| crystal | symmetry | system | lab value | theory | remark | result |
|---|---|---|---|---|---|---|
| CdAs2O6 | P-31m, No. 162 | - | - | PBEsol | - | elastic constant C33 167.7 GPa; elastic constant C44 42.07 GPa; Poisson's ratio (Hill average) 0.307; longitudinal speed of sound in a polycrystal 6.254 km/s; transverse speed of sound in a polycrystal 3.302 km/s; elastic Debye temperature 491.1 K |
| AlB3N3As | P3m1, No. 156 | - | - | r²SCAN+D3(BJ) | - | density of states within about 0.2 eV of the Fermi level 0.197 states/eV per atom |
| Fe2Co3Ni3 | P-4m2 | - | - | vdW-DF-cx | - | net magnetic moment 1.46 μB/atom |
| intermetallic CoNi2Cu | P2/m, No. 10 | - | - | optB88-vdW | - | net magnetic moment 0.65 μB/atom |
| ordered Ga0.5Al0.5P | P3m1, No. 156 | P3m1 ordering, 25% unlike pairs | - | GFN1-xTB (tight binding) | - | volume 21.9 Å³/atom |
| C5Si7 | P3m1, No. 156 | at 1.5 GPa | - | PBEsol | - | density of states within about 0.4 eV of the Fermi level 0.181 states/eV per atom |
| ScBi2FeO6 (scandium bismuth iron oxide) | R3, No. 146 | - | - | r2SCAN | - | largest spin moment on one atom 4.092 μB |
| ZnTe | F-43m | +3.6% biaxial strain in the (001) plane | unstrained ZnTe (sphalerite, F-43m): band gap = 2.25 eV (at Γ) | r2SCAN | - | theoretical band gap 1.50 eV |
| InSc3O6 | R-3 | - | - | PBE | - | formation energy -3.00 eV/atom |
| In2TeS | R-3m | - | - | SCAN | - | density of states within about 0.2 eV of the Fermi level 0.504 states/eV per atom; mean Fermi velocity 7.056 10⁵ m/s |
| LiZnC12 (lithium zinc carbide) | P6/mmm, No. 191 | - | - | r2SCAN | - | density of states within about 0.4 eV of the Fermi level 0.127 states/eV per atom |
| Gd3PtAu6B2 (gadolinium platinum gold boride) | R-3m, No. 166 | - | - | PBE+U | - | largest spin moment on one atom 7.040 μB |
| AlB2 (aluminum boride) | P6/mmm, No. 191 | - | - | WC | - | density of states within about 0.2 eV of the Fermi level 0.125 states/eV per atom |
| ordered Mn3In0.5Ga0.5C | P4/mmm, No. 123 | (001) biaxial strain, ε = -1.5% | - | PBE | - | lattice constant a 3.803 Å; lattice constant c 7.927 Å; density 7.795 g/cm³; mean distance to the nearest neighbour 2.073 Å; shortest distance from Mn to its first shell of neighbours 1.906 Å; longest distance from Mn to its first shell of neighbours 2.002 Å |
| ordered W0.5Mo0.5Si2 | P2, No. 3 | - | - | HSEsol | doubtful: the step to a band edge, which was taken from another method's bands, may not hold here | theoretical band gap 0.35 eV |
| antiperovskite Sc3InC | Pm-3m, No. 221 | - | - | r2SCAN | - | longitudinal speed of sound in a polycrystal 6.931 km/s; transverse speed of sound in a polycrystal 4.382 km/s; elastic Debye temperature 539.4 K |
| Mo2S3Te | Imm2 | - | - | PBE+D3(BJ) | - | theoretical smallest direct gap 0.661 eV |
| HgGeO3 | R32, No. 155 | - | - | LAK | doubtful: so small a gap may close between the k-points | theoretical band gap 0.02 eV |
| V2WNb2C5 (vanadium tungsten niobium carbide) | R-3m, No. 166 | - | - | r²SCAN+rVV10 | - | theoretical band gap 0.00 eV |
| intermetallic WRu | P4/mmm, No. 123 | - | - | RPBE | - | lowest optical phonon at the zone centre (negative if imaginary) 133.7 cm⁻¹ |
| LiLaW2O8 (lithium lanthanum tungsten oxide) | I-4, No. 82 | (001) biaxial strain, ε = -3% | - | PBEsol | - | strain normal to the (001) plane 2.381 % |
| spinel Co2SiO4 | - | (001) biaxial strain, ε = +1% | unstrained Co2SiO4 (Pnma): volume = 10.57 Å³/atom (diffraction) | PBE | - | volume 9.8 Å³/atom |
| intermetallic Ag2Ni3Sn2 | Cm, No. 8 | - | - | PBE | doubtful: it includes the strain energy of another functional's geometry | formation energy 0.12 eV/atom |
| In2TeO | Ama2, No. 40 | - | - | MACE-MPA-0 (machine-learned potential) | doubtful: it relaxed to a cell whose proportions differ from the given one's by over 8% | volume 28.2 Å³/atom |